Calculated properties

| Crystal | Space group | measured | Functional | Remark | Result |
|---|---|---|---|---|---|
| CsCuS₆ | P1̄, no. 2 | - | GGA-PBEsol | - | lattice constant a 7.101 Å; unit cell dimension b 10.755 Å; length of lattice vector c 11.079 Å; interaxial angle alpha 74.76 deg; β angle 86.04 deg; interaxial angle gamma 77.67 deg |
| cubic Sc2O3 | Ia-3 | a = 9.835 Å (296 K, diffraction) | optB88-vdW | - | lattice constant a 9.858 Å |
| α-Cd3P2 | P42/nmc | a = 8.746 Å (tetragonal, 300 K) | GGA-PBE | - | lattice constant a 8.861 Å; length of lattice vector c 12.459 Å |
| Lu5Si3 | P63/mcm | a = 8.21 Å | HSEsol | - | lattice constant a 8.166 Å; length of lattice vector c 6.105 Å |
| Rb₂CuCl₄ | Cmce, no. 64 | a = 15.534, b = 7.197, c = 7.187 Å (diffraction, on the paper's own axes) | vdW-DF-cx | - | lattice constant a 15.688 Å; unit cell dimension b 7.022 Å; length of lattice vector c 7.022 Å |
| Na₂O₂ | P6̄2m, no. 189 | a = 6.22, c = 4.47 Å (hexagonal) | MS2 | - | lattice constant a 6.164 Å; length of lattice vector c 4.437 Å |
| hexagonal YAlO₃ | - | a = 3.678, c = 10.52 Å (hexagonal) | B3LYP | - | lattice constant a 3.477 Å; length of lattice vector c 11.420 Å |
| CuMnO2 | C2/m | a = 5.592, b = 2.883, c = 5.892 Å (on the paper's own axes) | BLYP | - | lattice constant a 5.914 Å; unit cell dimension b 2.912 Å; length of lattice vector c 5.965 Å; β angle 104.20 deg |
| SbF3 | Ama2 | a = 7.26, b = 7.46, c = 4.95 Å (single crystal, single-crystal diffraction, on the paper's own axes) | rev-vdW-DF2 | - | lattice constant a 7.183 Å; unit cell dimension b 7.404 Å; length of lattice vector c 4.885 Å |
| Mn₃Ta₂O₈ | I4₁/a, no. 88 | a = 11.213, c = 9.772 Å (100 K, diffraction) | r2SCAN0 | - | lattice constant a 11.212 Å; length of lattice vector c 9.770 Å |
| YNiAl | P6̄2m, no. 189 | a = 7.039 Å (single crystal, single-crystal X-ray diffraction) | r²SCAN | - | lattice constant a 6.926 Å; length of lattice vector c 3.905 Å |
| bütschliite K₂Ca(CO₃)₂ | - | a = 5.387, c = 18.16 Å (diffraction) | vdW-DF-cx | - | lattice constant a 5.398 Å; length of lattice vector c 17.860 Å |
| rock salt AgBr | Fm3̄m, no. 225 | a = 5.78 Å (cubic) | LAK | - | lattice constant a 5.939 Å |
| Ta₅Ge₃ | I4/mcm, no. 140 | a = 6.6, c = 12.01 Å (α, tetragonal) | HSE | - | lattice constant a 6.643 Å; length of lattice vector c 11.861 Å |
| berndtite (SnS₂) | P3̄m1, no. 164 | a = 3.65, c = 5.9 Å (1T layered) | optB86b-vdW | - | lattice constant a 3.682 Å; length of lattice vector c 5.893 Å |
| Cs₂CuNbSe₄ | Fddd, no. 70 | a = 5.804, b = 14.486, c = 25.418 Å (293 K, X-ray diffraction, on the paper's own axes) | revPBE+D3 | - | lattice constant a 5.752 Å; unit cell dimension b 14.511 Å; length of lattice vector c 25.133 Å |
| Ag8SnSe6 | Pmn21 | a = 11.07 Å (β', 298 K, on the paper's own axes) | PBE+D3 | it relaxed far from the starting structure | lattice constant a 7.945 Å; unit cell dimension b 7.718 Å; length of lattice vector c 10.905 Å |
| NbBr₅ | P1̄, no. 2 | - | r2SCAN0 | - | lattice constant a 6.727 Å; unit cell dimension b 7.306 Å; length of lattice vector c 9.849 Å; interaxial angle alpha 109.27 deg; β angle 91.01 deg; interaxial angle gamma 116.04 deg |
| tetragonal Ta₅Si₃ | - | a = 6.516, c = 11.873 Å (experimental value quoted from Jiang and Junru 1988) | SCAN | - | lattice constant a 6.501 Å; length of lattice vector c 11.782 Å |
| Bi2Hg3S2Cl8 | C2/m | a = 12.938, b = 7.383, c = 9.261 Å (on the paper's own axes) | r2SCAN0 | - | lattice constant a 13.051 Å; unit cell dimension b 7.485 Å; length of lattice vector c 9.357 Å; β angle 116.66 deg |
| Fe₂B₂O₅ | P1̄, no. 2 | a = 3.239, b = 6.168, c = 9.387 Å (single crystal, single-crystal X-ray diffraction, on the paper's own axes) | r²SCAN | - | lattice constant a 3.254 Å; unit cell dimension b 6.124 Å; length of lattice vector c 9.314 Å; interaxial angle alpha 104.24 deg; β angle 90.38 deg; interaxial angle gamma 91.63 deg |
| Mn₂Al₃Si₃O₁₁(OH)₃ | P2₁/m, no. 11 | - | r2SCANh | - | lattice constant a 8.624 Å; unit cell dimension b 5.734 Å; length of lattice vector c 9.662 Å; β angle 109.16 deg |
| defect chalcopyrite ZnGa₂S₄ | - | a = 5.274, c = 10.44 Å (defect chalcopyrite, 298 K, structure assignment uncertain) | PBE+D3 | - | lattice constant a 5.268 Å; length of lattice vector c 10.362 Å |
| Na2Ti2As2O | I4/mmm | a = 4.079, c = 15.316 Å (anti-K2NiF4 type, 280 K, powder neutron diffraction) | optB86b-vdW | - | lattice constant a 4.044 Å; length of lattice vector c 15.201 Å |